Cu₃AuAg₆ (C2, #5) was studied in DFT-r2SCAN, where its mean separation ⟨d⟩ between gold and its 12 closest neighbors equals 2.824 angstrom and its mean separation ⟨d⟩ between copper and its 12 closest neighbors equals 2.798 angstrom.

Within DFT-r2SCAN, the (100) surface of Cs2PdI2Cl4 (I4/mmm) (4.0 Å film) is found to have a CBM depth below vacuum of 5.1 eV.

Within PET-MAD-S 1.6 (machine-learned potential), the (100) surface of MgHgTe2 (Pmn21) (4.6 Å film) is found to have a γ_surf of 0.2 J/m^2.

TaMn₃Ni₁₂ (P4/mmm, #123) was studied in DFT-HSE06 (remark: doubtful), where its ΔEf equals -0.3 eV per atom.

A P_Se center in Y₃Sb₂Se (P3̄m1, #164) (sublattice concentration 1/4) was studied in DFT-PBEsol, where its substitution energy E_sub equals 0.3 eV.

Within r²SCAN+rVV10, a V_Mg (q = 0) center (next to 6 Mg and 8 Rh) in Mg₃TiRh₄ (R3̄m, #166) (calculated in a cell of 32 atoms) is found to have a DOS within ~0.4 eV of EF of 0.435 states/eV per atom.

The (112̄0) surface of LuTlPo₂ (R3̄m, #166) (6.6 Å thick layer) was studied in PET-MAD-S 1.6 (machine-learned potential), where its γ_surf equals 0.6 J/m^2.

The (001) surface of Al2O3 (P21/c) (7.5 Å film) was studied in TASK, where its ionization potential equals 6.9 eV.

Within DFT-HSE06, an I_S center (site 2 of 3) in silver thiophosphate (Pmn2₁, #31) (sublattice concentration 1/16) is found to have a calculated largest eigenvalue gap in the neighborhood of the Fermi level of 0.975 eV, a calculated energy gap between occupied and unoccupied states of 0.975 eV, a net μ_spin per cell of 1 Bohr magnetons and a maximum local spin moment of 0.230 Bohr magnetons. When undoped Ag3PS4 (Pmn21) is measured, the band gap is 2.43 eV (powder, diffuse reflectance).

A Hf_Sn (q = 0) center in Hf₅AgSn₃ (P6₃/mcm, #193) (36-atom host supercell, chemical potentials taken from the elemental phases) was studied in r²SCAN-L (remark: doubtful: it includes the strain energy of another functional's geometry), where its defect formation enthalpy ΔHf equals 1.5 eV.

A V_Li (q = 0) center (4-fold site) in Cs₂Li₂TiO₄ (P1̄, #2) (calculated in a cell of 36 atoms) was studied in DFT-r2SCAN, where its net μ_spin per cell equals 1 Bohr magnetons and its maximum local spin moment equals 0.214 Bohr magnetons.

BaSbO₃ (C2/m, #12) was studied in DFT-r2SCAN, where its median energy of optical excitations equals 5.927 eV.